YPt2 (Fd-3m) by WC -> mean atomic volume 18.4 Å³ per atom [experiment: volume = 18.34 Å³/atom (diffraction)]
LiF, +1% isotropic strain within the (111) plane by PET-MAD-S 1.6 (machine-learned potential) -> mean atomic volume 8.2 Å³ per atom [experiment: unstrained LiF (Fm-3m): volume = 8.17 Å³/atom (diffraction)]